Computed values

Sr2CuWO6 (C2/m) by LDA (remark: doubtful: the run may have ended in a false, metastable or unconverged electronic or spin state) -> density of states within about 0.2 eV of the Fermi level 0.308 states/eV per atom, largest spin moment on one atom 0.000 μB [observed: Sr2CuWO6 (I4/m): ordered moment = 0.57 μB (for Cu, at 3 K, by neutron diffraction, on a powder)]
TaGeW$_{2}$Si$_{2}$ (#38) by HSEsol -> density of states within about 0.2 eV of the Fermi level 0.443 states/eV per atom